Computed values

HfN2STi [I4mm], +1% biaxial strain parallel to (001); GLLB-SC; computed bandgap energy 1.92 eV
Rb3YCl6 [R-3], on the lattice of Rb3YBr6; DFT-HSE06; computed bandgap energy 6.06 eV
beta-InSe, +0.5% uniaxial strain parallel to [11-20]; rVV10; computed bandgap energy 0.00 eV [measured: unstrained InSe (P63/mmc): band gap = 1.34 eV (single crystal, 17 K, optical absorption edge)]
GaMgPt2 [I4/mmm]; mBEEF; computed bandgap energy 0.00 eV